Calculated properties

crystal & symmetry & system & functional & remark & ionization potential [eV] & lab value \\
\hline
Re₂Mo₂WS₁₀ & Cm & two-dimensional crystal, N = 2 layers & DFT-PBE & doubtful & 4.6 & - \\
InGaSbBi & R3m & (11-20) surface, 9.1 Å film & DFT-PBEsol & - & 4.4 & - \\
SnGe2 & P3m1 & (11-20) surface, 6.3 Å film, hydrogen-capped & DFT-PBEsol & - & 4.6 & - \\
HfTiO4 & C2/m & (100) surface, 18.1 Å film & DFT-r2SCAN & - & 7.4 & - \\
(100)-oriented TiSiO₄ surface & Pmn2₁ & slab thickness = 8.5 Å & HSEsol & - & 7.4 & - \\
(100)-oriented N-melilite La₂Si₃N₄O₃ surface & - & slab thickness = 3.9 Å & DFT-PBEsol & - & 4.5 & - \\
(110)-oriented ordered Sc₀.₅Al₀.₅N surface & P4/mmm & slab thickness = 8.7 Å & DFT (LDA) & - & 3.8 & - \\
(112̄0)-oriented TiSiC₂ surface & P6₃mc & slab thickness = 8.0 Å & DFT-PBEsol & - & 4.4 & - \\
GeBiSbTe₄ & - & two-dimensional crystal & DFT (LDA) & doubtful & 5.4 & - \\
(112̄0)-oriented ordered Sn₂.₅Ge₀.₅C₂ surface & R3m & slab thickness = 7.5 Å & DFT-PBEsol & - & 4.6 & - \\
CdHgZnS3 & P3m1 & (11-20) surface, 6.0 Å film & DFT-PBEsol & - & 5.8 & - \\
GaAlN2 & Pmn21 & (100) surface, 4.8 Å film & DFT-PBE & - & 5.5 & - \\
(100)-oriented GeSi₅ surface & Imm2 & 5.8 Å slab, dangling bonds saturated with H & DFT-PBEsol & - & 4.7 & - \\
BiSbSeTe₂ & R3m & two-dimensional crystal, N = 2 layers & PBE0@PBE & doubtful & 5.2 & - \\
(001)-oriented perovskite SnSrO₃ surface & Pnma & slab thickness = 8.7 Å & PBEsol+D3(BJ) & - & 5.9 & SnSrO3 (Pnma): ionisation energy = 8.024 eV (film, 11 nm, in situ UPS) \\
CdS & P63/mmc & (10-10) surface, 13.2 Å film & HSE06@PBE & - & 6.3 & CdS (P63mc): ionisation energy = 7.21 eV \\
Sn₅MgO₆ & Pm & two-dimensional crystal, 1 ML & DFT (LDA) & doubtful & 5.2 & - \\
(112̄0)-oriented ordered K₀.₅Na₀.₅I surface & R3̄m & slab thickness = 9.4 Å & HSEsol & - & 6.3 & - \\
BiSbSe₂Te & - & two-dimensional crystal & PBE+D3 & - & 5.5 & - \\
(100)-oriented Ge₂Sb₂Te₅ surface & P1̄ & slab thickness = 10.2 Å & LAK & - & 4.4 & - \\
quartz (SiO₂) & P3₂21 & (0001) slab, slab thickness = 9.1 Å & DFT-PBEsol & - & 8.4 & SiO2 (amorphous): ionisation energy = 9.4 eV \\
TiPBr & - & two-dimensional crystal & DFT-PBEsol & doubtful & 5.3 & - \\
Ge₄H & - & two-dimensional crystal, Br-terminated in place of the outermost H & DFT-PBEsol & - & 5.4 & - \\
(010)-oriented ordered Si₀.₂₅Ge₀.₇₅ surface & Imm2 & 6.5 Å slab, dangling bonds saturated with H & DFT-HSE06 & - & 4.9 & - \\